| formula | symmetry | system | functional | remark | result | measured |
|---|---|---|---|---|---|---|
| Pb₃Ge₂Sn | #156 | - | MACE-MPA-0 (machine-learned potential) | doubtful: it relaxed to a cell whose proportions differ from the given one's by over 8% | elastic constant C44 0.99 GPa | - |
| CrVAs2 | P-3m1 | - | DFT-PBEsol | - | energy of formation -0.3 eV/atom | - |
| CaLaAuSi3 | Amm2 | - | DFT-PBEsol | doubtful | density of states within about 0.4 eV of the Fermi level 0.407 states/eV per atom | - |
| hcp Mn | P63/mmc | - | DFT (r2SCAN) | - | density of states within about 0.2 eV of the Fermi level 1.255 states/eV per atom | - |
| LaCo4Si12 | Im-3 | - | DFT-PBE | - | energy of formation -0.2 eV/atom | - |
| ZnSiSe₃ | #8 | P = 0.5 GPa | HSE06@PBE | - | theoretical band gap 1.2 eV | - |
| Cd₂VAsO₇ | #12 | C2/m ordering, 100% unlike pairs | DFT-PBE | - | hole mass (harmonic mean over directions) 1.868 m_e | - |
| cubic yttrium oxyfluoride | #216 | - | GW (G0W0 from PBE) | - | theoretical band gap 7.8 eV | YOF (R-3m): band gap 7.2 eV (powder) |
| InGaO3 | Pnma | - | HSE03 | - | theoretical smallest direct gap 3.154 eV | InGaO3 (β-Ga2O3 type, C2/m): band gap 3.3 eV (approximate) |
| Y₂AlSi₂ | #71 | uniaxial [010] strain of +3% | DFT-PBEsol | - | volume 20 Å³/atom | unstrained Y2AlSi2 (Immm): volume 20.17 Å³/atom (diffraction) |
| CrFeCoCd | F-43m | - | PET-OMat-S (machine-learned potential) | - | longitudinal speed of sound in a polycrystal 4.288 km/s; transverse speed of sound in a polycrystal 1.103 km/s; elastic Debye temperature 153.3 K | - |
| Nb₃MoCo₈ | #115 | P = 6 GPa | DFT-PBE | - | lattice constant a 4.700 Å; lattice constant c 6.648 Å; density 9.567 g/cm³; mean distance to the nearest neighbour 2.464 Å; shortest distance from Nb to its first shell of neighbours 2.689 Å; longest distance from Nb to its first shell of neighbours 2.919 Å | - |